DFT-PBE gives GaAl2Sb3 [Imm2] (-2% uniaxial strain along [010]) a V/N of 30 Å³/atom. DFT (LDA) gives Al4TeSe2S [P3m1] a V/N of 24 Å³/atom. r2SCAN+rVV10 predicts that tetragonal ferrous selenide (remark: doubtful: the cells may be in different spin or electronic states, so their differences needn't come from the stated change) has a V/N of 18 Å³/atom. Experiment gives it a volume of 19.65 Å³/atom (293 K, diffraction). PBE+D3(BJ) gives SnTiS2Se2 [C2/m] (+1% uniaxial strain along [010]) a V/N of 22 Å³/atom.